## ZrHfSrBaO6 (Pmmm), +0.5% uniaxial strain along [001]
DFT-LDA results
effective mass of electrons: 0.47 mₑ

## Ga5In3N8 (Pm)
DFT (PBEsol) results
effective mass of electrons: 0.10 mₑ

## Zn2CdMg2O5 (R3m), +3% uniaxial strain along [0001]
mBJ results
effective mass of electrons: 0.54 mₑ

## AlScCu2O4 (P-3m1)
DFT (PBE) results
effective mass of electrons: 0.58 mₑ

## Pb2Na2Cl3I3 (P-4m2), at 0.5 GPa
DFT (PBE) results
remark: doubtful
effective mass of electrons: 0.44 mₑ

## WMoSe2Te2 (P-6m2)
DFT-LDA results
effective mass of electrons: 0.70 mₑ

## AlScLa2O6 (P4/mmm)
PW91 results
effective mass of electrons: 0.65 mₑ

## GaSe, two-dimensional (2D) nanosheet
r2SCAN+SOC results
effective mass of electrons: 0.17 mₑ

## NaLaHf2O6 (Fm-3m)
DFT (PBE) results
effective mass of electrons: 3.51 mₑ

## RbCs5I6 (P2/m)
WC results
effective mass of electrons: 0.27 mₑ

## Ga3AlB4N4P4 (P-6m2), +2% biaxial strain in the (0001) plane
optB88-vdW results
effective mass of electrons: 0.12 mₑ

## AlInO3 (R3m)
DFT (PBEsol) results
effective mass of electrons: 0.25 mₑ

## SnGeSi2O8 (C2)
revPBE results
effective mass of electrons: 0.66 mₑ

## TiSrO3 (R3m)
r2SCAN meta-GGA results
effective mass of electrons: 0.66 mₑ
measured: TiSrO3 (Pm-3m): electron mass = 1.5 mₑ (a cyclotron mass, at a low temperature, by quantum oscillations, on electron-doped single crystals)

## Ga6NP5 (C222), +2.4% biaxial strain in the (001) plane
PW91 results
effective mass of electrons: 0.08 mₑ

## Ti2SiO6 (C2), -1% uniaxial strain along [001]
DFT (PBEsol) results
remark: doubtful
effective mass of electrons: 1.76 mₑ

## NaKCl2 (P-3m1), +1.5% biaxial strain in the (0001) plane, other dimensions held
DFT (PBE) results
effective mass of electrons: 0.43 mₑ

## InScZnO4 (R3m), -3% uniaxial strain along [1-100]
DFT (PBEsol) results
effective mass of electrons: 0.26 mₑ

## Be2CdN2 (P-3m1)
DFT (PBEsol) results
effective mass of electrons: 0.22 mₑ

## SbAlSe2Te (R3m)
PBE+D3(BJ) results
remark: doubtful: the gap is so narrow that the bands may be inverted
effective mass of electrons: 0.23 mₑ

## ScN (F-43m), on the lattice of GaN
DFT (PBE) results
effective mass of electrons: 0.80 mₑ

## B6P3AsSb2 (Pm)
revPBE results
effective mass of electrons: 0.30 mₑ

## HgCs2S2O6 (R-3m)
DFT (PBEsol) results
effective mass of electrons: 0.44 mₑ

## scheelite-type ReAgO4
LAK results
effective mass of electrons: 1.12 mₑ